Calculated properties

tetragonal BaAg2As2 (I4/mmm), uniaxial [001] strain of +1.6% / DFT-r2SCAN / volume 24 Å³ per atom [experiment: unstrained BaAg2As2 (I4/mmm): volume 23.02 Å³/atom (295 K, diffraction)]